Simulation summary

Calculations on Fe2(OH)2F4·3H2O (space group C2) with r²SCAN+U+rVV10 yield a mean atomic volume of 9.6 A^3/atom.
With r²SCAN+rVV10, we obtain for delafossite copper scandium oxide (space group R-3m) a mean atomic volume of 12.6 A^3/atom. Measurements on CuScO2 (R-3m) find a volume of 12.75 Å³/atom (diffraction).